Simulation summary

GGA-PBE predicts that the (11-20) surface of Zr2CN [R-3m] (9.8 Å film) has a WF of 3.09 eV.
r2SCAN meta-GGA gives a (010) slab of GeSi4C [Imm2] (film 3.7 angstroms in thickness) a WF of 4.77 eV.
Experiment gives CoSi2 (Fm-3m) a work function of 4.4 eV. DFT-LDA predicts that a (111) slab of CaF2-type CoSi2 (film 18.3 angstroms in thickness) has a WF of 5.28 eV.
As measured, the (001) surface of Fe (Im-3m) has a work function of 4.67 eV ((001) face). GGA-PBEsol predicts that a (001) slab of bcc Fe (film 9.8 angstroms in thickness) has a WF of 4.02 eV.
GGA-PBEsol gives a (11-20) slab of MoAs [P63/mmc] (film 8.3 angstroms in thickness) a WF of 4.81 eV.
DFT-LDA gives the (0001) surface of Co3Si [P63/mmc] (7.9 Å film) a WF of 5.24 eV.
GGA-PBE gives a (010) slab of MnP-type PdSn (film 5.9 angstroms in thickness) a WF of 4.09 eV.
GGA-PBEsol predicts that a sheet of TiSe2 has a WF of 5.32 eV.